DFT results

Crystal & Space group & Functional & Isotropic shear modulus [GPa] & Isotropic Young's modulus [GPa] & Isotropic Poisson's ratio & Elastic constant C11 [GPa] & Elastic constant C12 [GPa] & Elastic constant C13 [GPa] & observed \\
\hline
sursassite (Mn$_2$Al$_3$Si$_3$O$_{11}$(OH)$_3$) & - & RPBE & 64.5 & 162 & 0.256 & 177 & 72.3 & 67.7 & - \\
γ′-trinickel aluminide & - & HSE06 & 88.5 & 229 & 0.291 & 242 & 152 & 152 & shear modulus 77.3 GPa (L1_2), Young's modulus 203.1 GPa (L1_2), Poisson's ratio 0.305 (polycrystal, 298 K), C11 223 GPa (L1_2, single crystal, 298 K), C12 148 GPa (L1_2, single crystal, 298 K) \\
DyVO4 & I41/amd & PBE0 & 54.9 & 146 & 0.328 & 254 & 47.5 & 89.7 & C11 242 GPa (tetragonal I4_1/amd, 298 K, Brillouin scattering), C12 50 GPa \\
Bi12SiO20 & I23 & LAK & 28.4 & 73.4 & 0.294 & 120 & 29.3 & 29.3 & shear modulus 33 GPa, Young's modulus 84 GPa, Poisson's ratio 0.28, C11 128 GPa (cubic, single crystal), C12 29.7 GPa (cubic, single crystal, 298 K) \\
TbN & Fm-3m & LDA & 135 & 325 & 0.206 & 394 & 80.1 & 80.1 & - \\
LiAlSi2O6 & C2/c & r2SCAN+D3 & 87.4 & 220 & 0.257 & 235 & 100 & 109 & shear modulus 72 GPa (spodumene, single crystal, 298 K, isotropic average), Poisson's ratio 0.26 (spodumene, isotropic Voigt-Reuss-Hill average from single-crystal elastic constants); LiAlSi2O6 (keatite type, P41212): Young's modulus 118 GPa (ceramic) \\
c-elemental silicon & - & optB86b-vdW & 62.6 & 153 & 0.220 & 154 & 59.1 & 59.1 & shear modulus 66.2 GPa, Young's modulus 163 GPa (single crystal, listed for {111} crack plane), Poisson's ratio 0.22 (polycrystal, polysilicon), C11 165 GPa (cubic, single crystal, 298 K), C12 63.9 GPa (diamond, 300 K), C13 67.4 GPa (single crystal, sample axes, axes 1 and 2 not cube axes, laser ultrasonics group velocity) \\
PdH & Fm-3m & revPBE & 34.7 & 97.2 & 0.401 & 184 & 153 & 153 & - \\
alpha-beryllium monoxide & - & r2SCAN+D4 & 170 & 408 & 0.201 & 469 & 127 & 87.1 & shear modulus 161.8 GPa (bromellite, ultrasonic), Young's modulus 380 GPa (reference value at or below room temperature), Poisson's ratio 0.26 (hexagonal, ceramic, 99.5% pure), C11 470 GPa (bromellite, 298 K), C12 126.5 GPa (wurtzite, 298 K, ultrasonic), C13 88.4 GPa (bromellite, single crystal) \\
rhombohedral lanthanum aluminium oxide & R$\bar{3}$c, rhombohedral & revPBE+D3 & 91.2 & 235 & 0.289 & 318 & 142 & 95.6 & C11 337 GPa (Brillouin scattering and ultrasound), C12 151 GPa (Brillouin scattering and ultrasound), C13 93 GPa (Brillouin scattering and ultrasound) \\
pyrite-type nickel disulphide & Pa$\bar{3}$, cubic & r2SCANh & 70.5 & 169 & 0.195 & 187 & 44.8 & 44.8 & - \\
B2 caesium bromide & - & optB86b-vdW & 10.6 & 26.4 & 0.241 & 32.3 & 9.3 & 9.3 & shear modulus 8.8 GPa (cubic, polycrystal, 293 K), Young's modulus 22 GPa, Poisson's ratio 0.27 (isotropic value compiled from measured elastic data), C11 31 GPa (cesium chloride, single crystal), C12 10.3 GPa (at 4.2 K, on a single crystal) \\
rock-salt zirconium(III) nitride & Fm$\bar{3}$m, cubic & optB88-vdW & 149 & 374 & 0.255 & 542 & 111 & 111 & shear modulus 153 GPa (rock salt, average shear modulus), Young's modulus 510 GPa (fcc), Poisson's ratio 0.25, C11 471 GPa (rock salt), C12 88 GPa (295 K, neutron scattering) \\
fluorite-type AuGa$_2$ & - & HSEsol & 26.5 & 72.9 & 0.373 & 116 & 85.2 & 85.2 & - \\
NaCl-type stannous telluride & - & revPBE & 26.4 & 64.0 & 0.214 & 105 & 3.3 & 3.3 & shear modulus 19.7 GPa (ultrasonic pulse echo), Young's modulus 51.2 GPa (ultrasonic pulse echo), Poisson's ratio 0.267 (isotropic average of measured elastic constants), C11 109.3 GPa (298 K), C12 2.1 GPa (298 K) \\
perovskite potassium zinc trifluoride & - & revTPSS & 37.2 & 95.9 & 0.289 & 135 & 46.1 & 46.1 & shear modulus 39.2 GPa (perovskite, 295 K, Hill average of measured single-crystal constants, ultrasonic pulse), Poisson's ratio 0.289 (perovskite, 295 K, Hill average of measured single-crystal constants, ultrasonic pulse), C11 134.5 GPa, C12 52.7 GPa \\